Simulation summary

rhombohedral LaYAl2O6 (R32), +2.4% biaxial strain parallel to (0001), zero out-of-plane strain
functional: GGA-PBEsol
calculated band-gap energy: 4.45 eV

CsCl-type rubidium iodide
functional: GW (G0W0 from PBE)
calculated band-gap energy: 5.22 eV
experiment: RbI (rocksalt, Fm-3m): band gap = 6.1 eV